{"compound": "ZrSiO4", "space_group": "Cmmm", "method": "PET-MAD-S 1.6 (machine-learned potential)", "lowest zone-center optical phonon frequency (negative if imaginary) [cm-1]": 145.3}
{"compound": "TaC", "space_group": "R3m", "method": "GGA-PBE", "DOS within ~0.2 eV of EF [states/eV per atom]": 0.344, "mean carrier speed at the Fermi energy [10⁵ m/s]": 3.207}
{"compound": "CsAuO", "space_group": "Cmcm", "method": "rSCAN", "remark": "doubtful: it includes the strain energy of another functional's geometry", "heat of formation [eV/atom]": -0.9}
{"compound": "CuAu-type MgIn", "system": "+2% biaxial strain in the (110) plane", "method": "AM05", "lowest zone-center optical phonon frequency (negative if imaginary) [cm-1]": 126.9}
{"compound": "1T-SnSe2", "space_group": "P-3m1", "method": "PBE+D3(BJ)", "computed energy band gap [eV]": 0.3, "observed": "band gap 1.23 eV (piezoreflectance and absorption)"}
{"compound": "Sb2O3", "space_group": "P4_2/mcm", "method": "GGA-PBE", "computed energy band gap [eV]": 0.0, "observed": "Sb2O3 (phase not stated): band gap 4.2 eV"}
{"compound": "Ba3PbTi2O9", "space_group": "P4mm", "system": "at 15 GPa", "method": "AM05", "electron effective mass m* [m_0]": 0.33}
{"compound": "CdSe", "space_group": "P3_121", "method": "SCAN", "volume [Å^3/atom]": 25, "observed": "CdSe (P63mc): volume 28.05 Å³/atom (diffraction)"}
{"compound": "delafossite CuAlO2", "space_group": "R-3m", "system": "-2.4% biaxial strain in the (0001) plane", "method": "GGA-PBE", "volume [Å^3/atom]": 10, "observed": "unstrained CuAlO2 (R-3m): volume 10.04 Å³/atom (diffraction)"}
{"compound": "LuCu2Si2", "space_group": "I4/mmm", "method": "GGA-PBEsol", "DOS within ~0.2 eV of EF [states/eV per atom]": 0.200, "direction-averaged ωp [eV]": 4.853, "in-plane Drude plasma frequency [eV]": 4.975, "intraband plasma energy for polarisation parallel to the c axis [eV]": 4.597, "directionally averaged resistivity–mean free path product [10⁻¹⁶ Ω m²]": 17.02, "(ρλ)_ab [10⁻¹⁶ Ω m²]": 17.37}
{"compound": "eta2-AlCu", "space_group": "C2/m", "method": "rev-vdW-DF2", "DOS within ~0.2 eV of EF [states/eV per atom]": 0.196}
{"compound": "CsRb3F2Br2", "space_group": "I4/mmm", "method": "GGA-PBE", "electron effective mass m* [m_0]": 0.44}
{"compound": "ordered Cd0.25Zn0.75S0.25Se0.75", "space_group": "R3m", "method": "Stillinger-Weber (force field)", "volume [Å^3/atom]": 23}
{"compound": "Y2GaN3", "space_group": "I4/mmm", "method": "GGA-PBEsol", "electron effective mass m* [m_0]": 0.24}
{"compound": "In4Ga2SbAs5", "space_group": "C2", "method": "PET-OMat-S (machine-learned potential)", "heat of formation [eV/atom]": -0.2}
{"compound": "KCu4O3", "space_group": "P4/mmm", "method": "GGA-PBEsol", "volume [Å^3/atom]": 13}
{"compound": "Ti2MoPt", "space_group": "Fm-3m", "method": "SCAN", "remark": "doubtful", "DOS within ~0.2 eV of EF [states/eV per atom]": 0.263}
{"compound": "Ta2Mo2O11", "space_group": "R-3m", "method": "r2SCAN+D3(BJ)-ATM", "electron effective mass m* [m_0]": 0.74}
{"compound": "GdY3Fe4O12", "space_group": "Pm", "method": "PBE+U", "net magnetization [μ_B/atom]": 0.3}
{"compound": "Mn2AuZn", "space_group": "P4/mmm", "system": "+2% uniaxial strain along [110]", "method": "LDA", "DOS within ~0.4 eV of EF [states/eV per atom]": 0.768, "highest spin moment of any atom [μB]": 3.203}
{"compound": "PbHgO2", "space_group": "Pmma", "method": "vdW-DF-cx", "remark": "doubtful: it relaxed to a cell whose proportions differ from the given one's by over 8%", "DOS within ~0.2 eV of EF [states/eV per atom]": 0.177}
{"compound": "HfCu", "space_group": "Pm-3m", "method": "GGA-PBEsol", "volume [Å^3/atom]": 16}
{"compound": "GeSb2Se4", "space_group": "I-4m2", "system": "at 4 GPa", "method": "PET-OMAD-S (machine-learned potential)", "volume [Å^3/atom]": 24}
{"compound": "Ga2GeSiO7", "space_group": "Cm", "method": "r²SCAN", "volume [Å^3/atom]": 11}